We ran DFT-r2SCAN on Sc₃Co₄Al in I4/mmm and found that its magnetic moment per atom is 0.0 μB per atom.
We ran r²SCAN+rVV10 on Cs₂CuTaSe₄ in P1 and found that its Wulff area ratio A_{hkl}/A_total for the dominant form is 27 %.
When Cu₆SnWS₈ in P4̄m2 is calculated with DFT-r2SCAN, the magnetic moment per atom is 0.0 μB per atom.
When the (101̄1) surface of Hf₂Zr₆N in P3̄m1 is calculated with DFT-r2SCAN, the surface energy is 2.0 J m⁻².
We ran DFT-r2SCAN on CrTi₂N₃ in P4/nmm and found that its theoretical Eg is 0.0 eV.
We ran DFT-r2SCAN on CaPrPd₆ in P4/mmm and found that its volume is 18 Å3/atom.
When cubic neodymium oxide is calculated with DFT-HSE06, the volume is 17 Å3/atom. In experiments on it, the volume is 16.97 Å³/atom (diffraction).
We ran DFT-r2SCAN on Sc₂TiO₅ in Pnma and found that its ΔEf is -3.6 eV/atom.